Computed values

alpha-CsPbI3 in Pm-3m | PBE | volume 52.6 Å³/atom; vs experimental value: CsPbI3 (Pnma): volume = 44.51 Å³/atom (295 K, diffraction)
In2NTe in R-3m | PBE | volume 20.9 Å³/atom
WMoS2Se2 in P3m1, -1.5% biaxial strain in the (0001) plane | GFN1-xTB (tight binding) | calculated smallest direct gap 1.454 eV; vs experimental value: WMoS2Se2 (alloy, P63/mmc): optical gap = 1.74 eV (nanostructure, UV-Vis absorbance)
RuCoAl2 in I4mm | MACE-MPA-0 (machine-learned potential) | shear modulus (Hill average) 118.3 GPa | Young's modulus (Hill average) 293.7 GPa | highest zone-centre vibration of the computed cell 382.1 cm⁻¹ | energy relative to the P4/mmm order with 33% unlike pairs -7.709 meV/atom | Poisson's ratio (Hill average) 0.242 | longitudinal speed of sound in a polycrystal 7.038 km/s
PbZrO3 in Amm2, (001)-plane biaxial strain: -1.6% | PBEsol | calculated band gap 2.60 eV
In2BSb3 in Imm2 | PBE | energy of formation 0.20 eV/atom
RuNbO4 in Cmmm, uniaxial strain ε = +3.6% along [100] | PBE | calculated band gap 0.00 eV
Ba2HfPbO6 in P4/mmm | TPSS (remark: doubtful: it includes the strain energy of another functional's geometry) | energy of formation -2.62 eV/atom
HfCl3 in P6_3/mcm, 0.5 GPa | LDA | volume 22.6 Å³/atom
quartz-type AlAsO4 | PBE | lattice constant a 5.140 Å | lattice constant c 11.49 Å | density 3.145 g/cm³ | mean distance to the nearest neighbour 1.725 Å | shortest distance from As to its first shell of neighbours 1.714 Å | longest distance from As to its first shell of neighbours 1.718 Å; vs experimental value: a = 5.04, c = 11.24 Å (hexagonal), density = 3.359 g/cm³ (trigonal)
PtAuIn4 in R-3m, (0001)-plane biaxial strain: +0.75% | SevenNet-l3i5 (machine-learned potential) | volume 23.9 Å³/atom
NaLiTa2O6 in R3 | PBEsol (remark: doubtful) | mean electron mass 0.84 m_e
Ag3In4 in I4/mmm, uniaxial strain ε = -0.75% along [001] | r²SCAN | mean transverse strain 0.320 %
HfSi2N4 in Imma, constrained to the GeSi2N4 lattice | GFN1-xTB (tight binding) | calculated band gap 0.73 eV
Ti2IrNiSi2 in Pmn2_1, (100)-plane biaxial strain: +3% | r²SCAN | longest distance from Ir to its first shell of neighbours 2.440 Å | strain normal to the (100) plane -3.162 %
HfZrNb2Se8, sheet | LDA | work function 5.26 eV
Co3Ni2Si10 in R-3m, -4.5% biaxial strain in the (11-20) plane, other dimensions held | LDA | density of states within about 0.4 eV of the Fermi level 0.186 states/eV per atom | energy relative to the unstrained cell 81.96 meV/atom | mean in-plane stress, positive in tension -26.22 GPa
NiSi2 in Fm-3m | optB88-vdW (remark: without LO-TO splitting) | top optical phonon 303 cm-1
GeSSe, two-dimensional crystal | PET-MAD-S 1.6 (machine-learned potential) (remark: without LO-TO splitting) | top optical phonon 376 cm-1
Cd3BeS2Se2 in P3m1 | PBE | lowest optical phonon at the zone centre (negative if imaginary) 33.67 cm⁻¹
HfMoPb2S4 in P-6m2 | rev-vdW-DF2 | volume 22.5 Å³/atom
AgNiAlF6 in P321 | PBE+U | lattice constant a 9.014 Å | lattice constant c 4.813 Å
K2OsMoO6 in P4/mmm | PBE | density of states within about 0.2 eV of the Fermi level 0.292 states/eV per atom | shear modulus (Hill average) 110.4 GPa | Young's modulus (Hill average) 277.2 GPa | elastic constant C11 371.2 GPa | elastic constant C12 122.4 GPa | elastic constant C13 79.27 GPa
Ta4C5 in I4/m, ε_biax = +2% in the (001) plane, all other strains zero | PBE | density of states within about 0.2 eV of the Fermi level 0.360 states/eV per atom | energy relative to the unstrained cell 15.81 meV/atom | mean in-plane stress, positive in tension 9.728 GPa
TlYS2 in R-3m, on the lattice of TlBiS2 | r²SCAN | calculated smallest direct gap 2.748 eV
Janus SnSSe in P3m1 | PBE+D3(BJ) | calculated smallest direct gap 1.238 eV
VSn2S6 in P-3m1, 3 GPa | HSE06 | largest spin moment on one atom 1.204 μB
BaMg2Sb2 in P-3m1 | PBE | energy of formation -0.77 eV/atom
TaOTe in Pmn2_1, 2.5 GPa | PBE | density of states within about 0.2 eV of the Fermi level 0.596 states/eV per atom
TaNb3N4 in Pmm2 | LDA (remark: doubtful: it includes the strain energy of another functional's geometry) | energy of formation -1.53 eV/atom
CaCo2S4 in Fd-3m | r²SCAN | hole mass (harmonic mean over directions) 2.014 m_e
TaNb5AsP5 in Cm, +2.25% biaxial strain in the (010) plane | PBEsol | volume 16.2 Å³/atom